Q: What does PBEsol give for PdTe2 in P-3m1 (at 2 GPa)?
A: The bulk modulus B is 83 GPa.
Experimentally, PdTe2 (trigonal layered CdI2-type, P-3m1) has a bulk modulus of 62.9 GPa (powder, 300 K, high-pressure XRD).

Task: estimate the PBEsol result for BaSr2Al3Si3H3 in R3 (remark: doubtful).
Answer: total (electronic + ionic) dielectric constant 20.0

Q: What does PBEsol give for cubic diamond (C) (at 3 GPa)?
A: The VRH Poisson's ratio is 0.084, the speed of sound (longitudinal, polycrystalline) is 18.11 km s⁻¹, the transverse acoustic velocity v$_T$ in polycrystalline form is 12.21 km s⁻¹ and the Debye temperature from elastic wave velocities is 2236 K.
As measured, C (Fd-3m) at ambient pressure has a transverse speed of sound of 12.35 km/s (295 K, Voigt-Reuss-Hill average of measured elastic constants). As measured, C (diamond, Fd-3m) at ambient pressure has a Poisson's ratio of 0.07 (indenter), a longitudinal speed of sound of 18200 m/s (natural diamond) and a Debye temperature of 1860 K (approximate).

Task: estimate the LDA result for AlGa$_2$ScN$_4$ in Cmmm.
Answer: lowest q = 0 optical phonon frequency ν$_{opt}$ (minus sign if imaginary) 144.6 1/cm

Q: What does LDA give for hexagonal close-packed Y?
A: The cell volume per atom is 29.9 A^3/atom.
When it is measured, the volume is 33.18 Å³/atom (diffraction).

Q: What does PBE give for AlSrGe in P$\bar{6}$m2?
A: The computed band gap is 0.00 eV.
In the lab, it shows a band gap of 0 eV (a metal, no gap).

Q: What does PET-OMat-S (machine-learned potential) give for niccolite (NiAs) (+2% biaxial strain in the (11-20) plane)?
A: The strain energy is 5.490 meV/atom and the half-trace of the in-plane stress tensor (compression negative) is 2.925 GPa.

Task: estimate the PBEsol result for Al$_2$InP$_2$Sb in P3m1.
Answer: Debye temperature from elastic wave velocities 292.5 K

Q: What does SevenNet-0+D3(BJ) (machine-learned potential) give for cubic BN (-3% biaxial strain in the (001) plane) (remark: without LO-TO splitting)?
A: The highest optical phonon frequency at Γ is 845 1/cm.
As measured, unstrained BN (zinc blende (cubic), F-43m) has a highest zone-centre phonon of 1056 cm⁻¹ (Raman scattering).

Q: What does SCAN give for rock salt PbSe in Fm$\bar{3}$m (+3% uniaxial strain along [001])?
A: The cell volume per atom is 29.8 A^3/atom.
When unstrained PbSe (Fm-3m) is measured, the volume is 28.67 Å³/atom (298 K, diffraction).

Task: estimate the vdW-DF-C09 result for AlPSe$_4$ in I$\bar{4}$.
Answer: elastic tensor component C$_{13}$ 28.11 GPa, elastic tensor component C$_{33}$ 42.05 GPa, elastic tensor component C$_{44}$ 30.05 GPa, VRH Poisson's ratio 0.263, speed of sound (longitudinal, polycrystalline) 3.564 km s⁻¹ and transverse acoustic velocity v$_T$ in polycrystalline form 2.023 km s⁻¹

Q: What does PBEsol give for AlLaO$_3$ in P$\bar{6}$m2?
A: The E$_f$ is -2.75 eV atom⁻¹.
In the lab, La2Al2O6 (R-3c) shows a formation enthalpy of -3588 kJ/mol, or -3.7185 eV/atom (298 K).

Task: estimate the PBEsol result for CdCS$_3$ in R$\bar{3}$c.
Answer: Debye temperature from elastic wave velocities 277.9 K

Q: What does PBE give for hcp Mg in P63/mmc (remark: doubtful)?
A: The average electron speed at the Fermi level is 9.440 10⁵ m/s.

Task: estimate the vdW-DF-cx result for Cu in Fm$\bar{3}$m (-0.8% biaxial strain in the (001) plane).
Answer: (ρλ)_ab 6.527 10⁻¹⁶ Ω m², out-of-plane (c-axis) ρλ product 6.477 10⁻¹⁶ Ω m², strain energy 0.382 meV/atom and half-trace of the in-plane stress tensor (compression negative) -0.859 GPa

Q: What does PBEsol give for Ta2RuCu in P4mm?
A: The elastic tensor component C$_{13}$ is 192.2 GPa, the elastic tensor component C$_{33}$ is 324.8 GPa, the elastic tensor component C$_{44}$ is 116.0 GPa, the polarization-averaged intraband plasma energy is 3.923 eV, the Drude plasma frequency for light polarized in the basal plane is 4.144 eV and the ħω_p,c is 3.436 eV.

Q: What does r²SCAN give for HfZrCN in P4/mmm (remark: without LO-TO splitting)?
A: The highest optical phonon frequency at Γ is 542 1/cm.

Task: estimate the CHGNet 0.3.0 (machine-learned potential) result for Ga$_2$Au in Fm$\bar{3}$m (-1.5% uniaxial strain along [001]).
Answer: cell volume per atom 19.9 A^3/atom
Measurements on unstrained Ga2Au (Fm-3m) find a volume of 18.57 Å³/atom (diffraction).

Q: What does PBEsol give for body-centered cubic Nb (-0.75% biaxial strain in the (001) plane)?
A: The (ρλ)_ab is 3.809 10⁻¹⁶ Ω m², the out-of-plane (c-axis) ρλ product is 3.858 10⁻¹⁶ Ω m², the strain energy is 1.278 meV/atom and the half-trace of the in-plane stress tensor (compression negative) is -1.756 GPa.

Q: What does GFN1-xTB (tight binding) give for CuAu-ordered Ga2AsP in P-4m2?
A: The cell volume per atom is 23.2 A^3/atom.

Q: What does PET-OMAD-S (machine-learned potential) give for La2Bi in I4/mmm?
A: The bulk modulus B is 46 GPa.

Q: What does PBEsol give for K2S in Fm-3m (at 8 GPa)?
A: The lattice parameter a is 6.766 angstrom, the density is 2.364 g/cc, the ⟨d$_{NN}$⟩ is 2.930 angstrom, the shortest K nearest-neighbour distance is 2.930 angstrom, the longest center-to-vertex distance in the K coordination polyhedron is 2.930 angstrom and the (V − V$_0$)/V$_0$ is -20.73 %.
As measured, K2S (cubic, Fm-3m) at ambient pressure has a density of 1.74 g/cm³ (298 K). As measured, K2S (fluorite, Fm-3m) at ambient pressure has a = 7.39 Å (X-ray diffraction).

Q: What does r²SCAN+D3(BJ) give for ZnMgSe$_2$ in R3m?
A: The hole effective mass (harmonic mean over directions) is 0.380 m₀.

Task: estimate the PBEsol result for Rb2Sb2Al2O7 in P-3m1 (on the lattice of K2Sb2Al2O7).
Answer: electron effective mass m* 0.68 m₀

Q: What does PBE give for BeMg in Pmma?
A: The DOS within ~0.4 eV of E$_F$ is 0.243 states/eV per atom.

Q: What does PBEsol give for cassiterite (SnO$_2$)?
A: The lowest q = 0 optical phonon frequency ν$_{opt}$ (minus sign if imaginary) is 103.0 1/cm, the lattice thermal conductivity at 300 K, averaged over x, y and z is 38.22 W/(m K), the κ$_{lat}$ ⊥ c at 300 K is 31.95 W/(m K), the c-axis lattice thermal conductivity at 300 K is 50.76 W/(m K) and the average κ$_L$ at 300 K (isotopically pure) is 40.30 W/(m K).
In experiments on SnO2 (P42/mnm), the thermal conductivity is 30.4 W/(m K) (328 K), the thermal conductivity is 55 W/(m K) (rutile, in the basal plane) and the thermal conductivity is 98 W/(m K) (along c, 300 K).

Task: estimate the PBEsol result for PtRuHfSi$_2$ in I$\bar{4}$m2 (remark: without LO-TO splitting).
Answer: highest optical phonon frequency at Γ 572 1/cm

Task: estimate the RPBE result for LiAu in P6$_3$/mmc (remark: without LO-TO splitting).
Answer: highest optical phonon frequency at Γ 333 1/cm

Task: estimate the PBEsol result for NbRuPtAl in P4mm.
Answer: lattice parameter a 2.898 angstrom, lattice parameter c 6.994 angstrom, density 11.76 g/cc and ⟨d$_{NN}$⟩ 2.611 angstrom

Task: estimate the PBEsol result for MoNb in Pm$\bar{3}$m.
Answer: cell volume per atom 16.3 A^3/atom

Q: What does rSCAN give for AlSb in F-43m?
A: The cell volume per atom is 29.5 A^3/atom.
In the lab, it shows a volume of 28.86 Å³/atom (diffraction).

Q: What does PBEsol give for TiSiC$_2$ in P$\bar{4}$m2?
A: The lattice parameter a is 3.176 angstrom, the lattice parameter c is 4.606 angstrom, the density is 3.572 g/cc, the ⟨d$_{NN}$⟩ is 1.936 angstrom, the shortest Si nearest-neighbour distance is 1.909 angstrom and the longest center-to-vertex distance in the Si coordination polyhedron is 1.909 angstrom.